DFT results

MACE-MPA-0 (machine-learned potential) run on Ag3PdSc4 (P4/mmm) finished: lowest zone-center optical phonon frequency (negative if imaginary) = 53.86 cm-1
SCAN run on HfIn2MgO6 (R3) finished: hole effective mass mh* harmonically averaged over directions = 2.506 m₀
PET-OMAD-S (machine-learned potential) run on Sc2Zn (I4/mmm) finished: shear modulus (VRH average) = 35.53 GPa, Young's modulus E in the Hill approximation = 90.04 GPa, C11 = 96.60 GPa, C12 = 37.33 GPa, C13 = 56.39 GPa, C33 = 88.23 GPa
optB88-vdW run on Lu2N (R-3m) finished: (ρλ)_ab = 10.71 10⁻¹⁶ Ω m², ρ0 × λ (∥ c) = 35.70 10⁻¹⁶ Ω m²
r²SCAN run on Heusler AlCu2Ti, (001)-plane biaxial strain: +1.6%, cell clamped out of plane finished: lowest zone-center optical phonon frequency (negative if imaginary) = 133.5 cm-1
HSEsol run on FeMoHf2 (Fm-3m) finished: K0 = 177 GPa
r²SCAN run on SnTiBa2O6 (Fm-3m), at a pressure of 6 GPa (remark: without LO-TO splitting) finished: maximum zone-center phonon frequency (no LO-TO splitting) = 798 cm-1
r²SCAN+D3(BJ) run on Mg3SrS4 (P4/mmm) finished: computed minimum direct energy gap = 3.017 eV
HSE06 run on Ge3Si11 (R3m), +2.4% axial strain in the [1-100] direction finished: lowest zone-center optical phonon frequency (negative if imaginary) = 55.80 cm-1
optB88-vdW run on Cd2MgS3 (P3m1), under biaxial strain of -1% in the (0001) plane finished: computed minimum direct energy gap = 1.393 eV
PBEsol run on Na2RbF3 (Immm) finished: computed minimum direct energy gap = 5.581 eV
PBE0 run on Li4SO3H4 (Pm) finished: computed band gap = 5.89 eV
r²SCAN run on NiMg2 (I4/mcm) (remark: doubtful) finished: DOS near EF (about ±0.2 eV) = 0.307 states/eV per atom
r²SCAN run on Ag2AuIn (R3m), on the lattice of Ag2ZnIn (remark: doubtful) finished: average Fermi velocity = 10.59 10⁵ m/s
PBEsol run on CaSr3Cl8 (I4/mmm) finished: computed band gap = 5.06 eV
HSE06 run on LaY3O8 (Cm) finished: atomic volume = 13.4 Å3/atom
LDA run on Mo3C (Immm) (remark: doubtful: it includes the strain energy of another functional's geometry) finished: formation energy = -0.02 eV/atom
PET-OMAD-S (machine-learned potential) run on CuInSe2 (P3m1) finished: shear modulus (VRH average) = 18.55 GPa, Young's modulus E in the Hill approximation = 50.09 GPa, relative total energy (I-42d phase taken as zero) = 52.45 meV per atom, VRH Poisson's ratio = 0.350, isotropic aggregate VP = 3.721 km/s, transverse elastic wave velocity in the polycrystal = 1.786 km/s; vs measured: CuInSe2 (I-42d): shear modulus = 21.81 GPa (polycrystal, 295 K, from pulse-echo speeds of sound), Poisson's ratio = 0.35 (polycrystal, 295 K, from pulse-echo speeds of sound), longitudinal speed of sound = 4.143 km/s (polycrystal, 295 K, ultrasonic pulse-echo); CuInSe2 (chalcopyrite, I-42d): Young's modulus = 68.8 GPa (ultrasound); CuInSe2 (diamond-like, I-42d): transverse speed of sound = 2.1 km/s (literature experiment)
HSE06+D3(BJ) run on VSe2 (R3m), at a pressure of 2 GPa finished: net magnetization = 0.33 μ_B/atom
PBEsol run on BiCa2Br (R-3m), +1% axial strain in the [0001] direction finished: strain energy per atom = 0.238 meV per atom, uniaxial stress (+ tensile, − compressive) = 0.244 GPa
LDA run on Zn3HgCd2S6 (P3m1), under biaxial strain of +2% in the (10-10) plane finished: computed band gap = 0.42 eV
PET-OMat-S (machine-learned potential) run on Co5Mo (P-62m) finished: K0 = 184 GPa
BEEF-vdW run on Au2CdI4 (I-42m), on the lattice of Ag2CdI4 (remark: without LO-TO splitting) finished: maximum zone-center phonon frequency (no LO-TO splitting) = 122 cm-1
PBEsol run on NbW (P21/m), with the lattice vectors of TaNb finished: DOS near EF (about ±0.2 eV) = 0.760 states/eV per atom, average Fermi velocity = 5.541 10⁵ m/s, direction-averaged Drude plasma frequency = 7.230 eV, direction-averaged ρλ = 7.355 10⁻¹⁶ Ω m²
r²SCAN run on Cu4PtSr (P-6m2) finished: phonon-limited basal-plane resistivity at 300 K = 10.30 μΩ-cm, phonon-induced electrical resistivity in the c direction at 300 K = 9.139 μΩ-cm, electron-phonon coupling strength λ = 0.169, electron mean free path (EMFP) at 300 K = 19.77 nm
HSE12s run on CaLaRu2Sn2 (P4mm), +4.5% biaxial strain in the (001) plane, other dimensions held finished: lowest zone-center optical phonon frequency (negative if imaginary) = 74.70 cm-1
PBEsol run on karelianite (V2O3) finished: net magnetization = 0.43 μ_B/atom
r²SCAN run on CV2 (P-3m1), -2.4% axial strain in the [11-20] direction finished: avg. transverse strain εT = 0.591 %
PBEsol run on PbMnSc (P63/mmc) finished: formation energy = -0.06 eV/atom
HSE06 run on BeF2 (I-42d) finished: atomic volume = 13.4 Å3/atom; vs measured: BeF2 (P6222): volume = 12.43 Å³/atom (diffraction)
HSE06 run on alpha-cristobalite SiO2, under biaxial strain of -1% in the (110) plane finished: computed band gap = 7.44 eV; vs measured: unstrained SiO2 (phase not stated): band gap = 9.0 eV (indirect)
r²SCAN run on GaV4C2P (P-6m2) finished: bulk resistivity at room temperature = 28.0 μΩ-cm